Calculated properties

[DFT-r2SCAN] trigonal VMn3Al2 [P-3m1]: maximum local magnetic moment = 3.47 Bohr magnetons, saturation magnetic polarisation J_s = 1.10 T, absolute DOS spin polarization at E_F = 23 %
[r²SCAN+rVV10] trigonal CoHfS3 [P3m1] (remark: the magnetic order is undecided): maximum local magnetic moment = 2.15 Bohr magnetons, saturation magnetic polarisation J_s = 0.00 T, absolute DOS spin polarization at E_F = 5 %, energy of the lowest non-ferromagnetic order relative to the ferromagnetic state = -114 meV per magnetic atom
[DFT-r2SCAN] hexagonal AlMo4N5 [P63mc]: net magnetic moment μ = 0.00 μB per atom
[DFT-r2SCAN] orthorhombic YFeO3 [Pnma]: mean atomic volume = 11.2 A^3/atom; vs expt.: volume 11.19 Å³/atom (diffraction)
[DFT-r2SCAN] orthorhombic Ta3Fe2Si [Cmcm]: volumetric mass density = 12.93 g/cc, energy above the convex hull of competing phases = 91 meV/atom, crystal binding energy relative to isolated atoms = 6.58 eV per atom, electronic density of states at the Fermi level N(E_F) = 0.51 per eV per atom
[r²SCAN+rVV10] rhombohedral NbAl2C3 [R3m]: E_form = -0.26 eV per atom
[r²SCAN+U] orthorhombic NiCrO4 [Cmcm]: shear modulus G = 54 GPa, modulus of elasticity = 133 GPa
[PBEsol+DMFT at 600 K with a fixed double counting] V3Mn3RuGa [R-3m], double counting: fixed, bands: pbesol, kelvin: 600: share of the density of states projected onto magnetic ions at the poorer gap edge in dynamical mean-field theory (0 if there is no gap or a wide band sets it) = 0.00 %
[DFT-r2SCAN] triclinic CuIrO2 [P-1]: mean atomic volume = 10.9 A^3/atom
[DFT-HSE06] tetragonal Ag16Zn15MnF48 [I4/mmm]: computed electronic band gap = 0.88 eV
[HSE06+D3] triclinic Bi2CuCoO6 [P1]: computed electronic band gap = 2.08 eV
[r²SCAN+U] NiPd2O3 [C2/c]: maximum local magnetic moment = 1.59 Bohr magnetons, saturation magnetic polarisation J_s = 0.00 T, energy of the lowest non-ferromagnetic order relative to the ferromagnetic state = -12 meV per magnetic atom
[r²SCAN+rVV10] NiRh4Bi5 [C2/c]: volumetric mass density = 12.09 g/cc, energy above the convex hull of competing phases = 71 meV/atom, crystal binding energy relative to isolated atoms = 4.21 eV per atom, electronic density of states at the Fermi level N(E_F) = 0.61 per eV per atom
[r²SCAN+U] monoclinic NaCoTaO4 [P21/c] (remark: the magnetic order is undecided): maximum local magnetic moment = 2.60 Bohr magnetons, saturation magnetic polarisation J_s = 0.45 T, energy of the lowest non-ferromagnetic order relative to the ferromagnetic state = -1 meV per magnetic atom
[DFT-r2SCAN] L10 CoPt: mean atomic volume = 13.3 A^3/atom; vs expt.: volume 13.34 Å³/atom (diffraction)
[DFT-PBEsol] orthorhombic NiTi5P2S4 [Pmma]: mean atomic volume = 15.2 A^3/atom